Crystal & Symmetry & Case & experiment & Functional & Calculated band gap [eV] \\
\hline
HfN6Zr5 & C2/m & (100) plane strained biaxially by +2%, remaining dimensions unchanged & - & PBEsol & 0.0 \\
PtTe2 (platinum ditelluride) & P-3m1 & +2% strain applied along the [0001] axis & PtTe2 (layered 1T, P-3m1): band gap = 0.5 eV (monolayer, scanning tunneling spectroscopy) & LDA & 0.0 \\
ScGaN2 & P4/mmm & - & - & PW91 & 0.0 \\
Pb2ScNbO6 (lead scandium niobate) & Pmm2 & - & Pb2ScNbO6 (alloy, Pm-3m): band gap = 3.2 eV (optical absorption edge) & PBE & 2.3 \\